{"formula": "Tb2GeBr2", "sg": "P-3m1", "xc": "r2SCAN+rVV10", "volume [Å³ per atom]": 28.9}
{"formula": "NbRu", "sg": "P4/mmm", "xc": "r²SCAN", "volume [Å³ per atom]": 15.8, "measured": "volume = 15.88 Å³/atom (diffraction)"}
{"formula": "NdNiIn", "sg": "P-62m", "xc": "r²SCAN", "volume [Å³ per atom]": 21.4}
{"formula": "Ba4Pd4Ga", "sg": "P4_2/n, #86", "xc": "r²SCAN", "volume [Å³ per atom]": 29.7}